Calculated properties

| formula | symmetry | case | theory | result | experimental value |
|---|---|---|---|---|---|
| NbTa5 | #10 | (100) surface plane, film thickness 11.3 Å | WC | calculated energy band gap 0.00 eV | - |
| Na3PN2O6 | #44 | (010) surface plane, film thickness 15.7 Å | SevenNet-l3i5 (machine-learned potential) | E_surf 0.23 J/m² | - |
| B27 TiSi | - | (100) surface plane, film thickness 9.7 Å | PBE | electronic DOS in a window of about ±0.2 eV centered on the Fermi energy 0.548 states/eV per atom | - |
| alpha-InCuSe2 | - | (110) surface plane, film thickness 8.1 Å | HSEsol | ionization potential (IP) 5.77 eV | InCuSe2 (I-42d): ionisation energy = 5.65 eV (single crystal, (011) face, photoelectron spectroscopy) |
| SnTiSr2O6 | #225 | - | revPBE | mean atomic volume 13.4 Å3/atom | - |
| SnSi4C3Ge2 | I-4m2 | - | PET-OMat-S (machine-learned potential) | elastic constant C44 96.70 GPa; polycrystalline Poisson's ratio ν (Hill average) 0.256; empirically estimated Vickers hardness 10.00 GPa; polycrystalline longitudinal elastic wave velocity v_l 6.777 km s⁻¹; transverse wave speed c_T in a polycrystalline solid 3.879 km s⁻¹; Debye characteristic temperature from elastic data 514.0 K | - |
| CuP2 | P21/c | (001) surface, 3.5 Å film | PBE+D3(BJ) | electron work function 5.02 eV | - |
| wurtzite GaAs | P63mc | (10-10) surface, 7.0 Å film | SevenNet-0 (machine-learned potential) | E_surf 0.46 J/m² | GaAs (F-43m): surface energy = 0.76 J/m² (single crystal, (110) face, double cantilever beam) |